Crystal, Symmetry, Case, experiment, Method, Remark, Lattice thermal conductivity parallel to c (300 K) [W m⁻¹ K⁻¹]
Cd5HgS6, P3m1, -, -, PBEsol, doubtful, 2.691
Ga4AlBAs6, P3m1, -, -, r2SCAN, doubtful, 14.27
Ga4InP4Sb, No. 160, -, -, PBEsol, doubtful, 11.02
AlBN2, No. 115, +2% (001) biaxial strain, -, r2SCAN, doubtful: two programs disagree under PBEsol, 56.81
ScCu3Ga2O6 (scandium copper gallium oxide), No. 164, -, -, r2SCAN, doubtful: two programs disagree under PBEsol, 22.90
CSi5, I-4m2, -, -, PBEsol, "doubtful: two programs disagree under PBEsol; metallic, and in good metals electrons carry most of the heat; the lattice part leaves out scattering by electrons, so may be too high", 31.54
Ga2S2Te, No. 109, -, -, r2SCAN, doubtful, 4.617
chalcopyrite AlAs2Ga, -, -, "Al0.5Ga0.5As (alloy, F-43m): thermal conductivity 11 W/(m K) (alloy)", r2SCAN, doubtful, 39.32
AsBa2Li2P, No. 187, -, -, PBEsol, doubtful: two programs disagree under PBEsol, 1.817
β-GaTe, -, -, "GaTe (C2/m): thermal conductivity 8 W/(m K) (single crystal, 300 K, laser flash)", r²SCAN+D3(BJ), doubtful, 1.107
LuScO2S, P4mm, -, -, r2SCAN, doubtful: two programs disagree under PBEsol, 7.242
CdGaAsS, R3m, -, -, PBEsol, doubtful, 11.85
2H-Se2W, No. 194, -, "thermal conductivity 2.45 W/(m K) (along c, 295 K, time-domain thermoreflectance)", rVV10, doubtful: two programs disagree under rVV10, 2.917
InScAl6N8 (indium scandium aluminum nitride), No. 156, -, -, r2SCAN, doubtful: two programs disagree under PBEsol, 15.61
SSe4Zn5, No. 160, -, -, r2SCAN, doubtful, 12.37
ScCdAlO4 (scandium cadmium aluminum oxide), No. 160, -, -, PBEsol, doubtful: two programs disagree under PBEsol, 3.648
HgCd5Se2Te4, P3m1, -, -, PBEsol, doubtful, 1.498
AlAsInP, No. 115, -, -, r2SCAN, doubtful, 15.86
BMg3N3, No. 123, -1% (001) biaxial strain, -, PBEsol, doubtful: two programs disagree under PBEsol, 12.41
HgZn3S4, R3m, -, -, r2SCAN, doubtful, 1.082
alpha-MoTe2, -, -, "thermal conductivity 2.5 W/(m K) (single crystal, along c, 300 K, TDTR)", rev-vdW-DF2, doubtful: two programs disagree under rev-vdW-DF2, 2.562
InGa2AlO6, R-3, at 5 GPa, -, PBEsol, doubtful, 7.376
LiInS2 (lithium indium sulfide), No. 160, -, "LiInS2 (Pna21): thermal conductivity 7.6 W/(m K) (along c, 300 K)", r2SCAN, doubtful, 4.587
InAl5As6, P3m1, -, -, PBEsol, doubtful, 11.32